First-principles data

Calculations on In2BN3 (space group Cmc21) with PET-OMat-S+D3(BJ) (machine-learned potential) yield a mean atomic volume of 11.4 Å³/atom.
With rev-vdW-DF2, we obtain for Ge₂SbScTe₅ (space group P3m1) a mean atomic volume of 29.1 Å³/atom.
Calculations on HfSi2O6 (space group C222) (-1.6% biaxial strain in the (100) plane) with PET-OMat-S (machine-learned potential) yield a mean atomic volume of 17.0 Å³/atom.
Calculations on P₄Sn₃ (space group P6₃/m) with DFT-LDA yield a mean atomic volume of 27.9 Å³/atom.
In the lab, O3SrTi (I4/mcm) shows a volume of 11.84 Å³/atom (diffraction). With DFT (PBEsol), we obtain for tetragonal O₃SrTi (space group I4/mcm) a mean atomic volume of 11.8 Å³/atom.
Experimentally, MgO3Si (Pnma) has a volume of 8.12 Å³/atom (diffraction). Calculations on bridgmanite (MgO₃Si) (space group Pnma) with SevenNet-0 (machine-learned potential) yield a mean atomic volume of 8.4 Å³/atom.
With revPBE, we obtain for TiSi (space group Cmmm) a mean atomic volume of 14.8 Å³/atom.
With CHGNet 0.3.0+D3(BJ) (machine-learned potential), we obtain for ordered W₀.₇₅Mo₀.₂₅Se₂ (space group Pmm2) (+2% biaxial strain parallel to (010)) a mean atomic volume of 20.5 Å³/atom.
Experiment gives unstrained CoSi2 (Fm-3m) a volume of 12.87 Å³/atom (diffraction). Calculations on fluorite-type CoSi2 (space group Fm-3m) (-3% biaxial strain in the (001) plane) with DFT-LDA yield a mean atomic volume of 12.0 Å³/atom.
With r2SCAN meta-GGA, we obtain for In₄NPSb₂ (space group R3m) (1 GPa) a mean atomic volume of 27.0 Å³/atom.
With PET-OMAD-S (machine-learned potential), we obtain for CdPbSSe (space group R3m) a mean atomic volume of 23.8 Å³/atom.
With DFT (PBEsol), we obtain for GeSi3 (space group Pmm2) (at 2 GPa) a mean atomic volume of 20.3 Å³/atom.
Experimentally, SZr (P4/nmm) has a volume of 19.88 Å³/atom (diffraction). With BLYP, we obtain for rock salt SZr (space group Fm3̄m) a mean atomic volume of 18.9 Å³/atom.
In experiments on Mn (I-43m), the volume is 12.20 Å³/atom (diffraction). Calculations on Mn (space group Im3̄m) with PW91 (remark: not the ground state) yield a mean atomic volume of 10.9 Å³/atom.
Calculations on ordered Hf₀.₅Zr₀.₅N (space group P6̄m2) (uniaxial [11̄00] strain of -0.5%) with optB86b-vdW yield a mean atomic volume of 11.7 Å³/atom.
With r2SCAN meta-GGA, we obtain for InAl2GaAs3Sb (space group P1) (P1 order with 58% unlike pairs) a mean atomic volume of 25.7 Å³/atom.
Calculations on HfNbO₄ (space group I4₁/amd) with DFT (PBE) yield a mean atomic volume of 10.7 Å³/atom.
Calculations on AuNi₃ (space group Imm2) with DFT (PBEsol) yield a mean atomic volume of 12.2 Å³/atom.
With PBE+D3(BJ), we obtain for Cl₂CuI₂Sb (space group P3m1) (3 GPa) a mean atomic volume of 25.4 Å³/atom.
As measured, ZnSe (F-43m) at ambient pressure has a volume of 22.76 Å³/atom (diffraction). With Stillinger-Weber (force field), we obtain for zinc-blende ZnSe (space group F-43m) (at 3 GPa) a mean atomic volume of 21.8 Å³/atom.
Measurements on PdTe2 (P-3m1) find a volume of 23.90 Å³/atom (113 K, diffraction). Calculations on PdTe₂ (space group P3̄m1) with optB88-vdW yield a mean atomic volume of 26.2 Å³/atom.
Experiment gives Nb2O5 (C2/m) a volume of 14.64 Å³/atom (diffraction). With PET-OMat-S (machine-learned potential), we obtain for R-Nb₂O₅ a mean atomic volume of 14.7 Å³/atom.
Measurements on CuAlO2 (P63/mmc) find a volume of 9.99 Å³/atom (diffraction). Calculations on 2H-CuAlO2 (space group P63/mmc) with CHGNet 0.3.0 (machine-learned potential) yield a mean atomic volume of 10.2 Å³/atom.
With revTPSS, we obtain for AgW (space group Pmma) a mean atomic volume of 15.9 Å³/atom.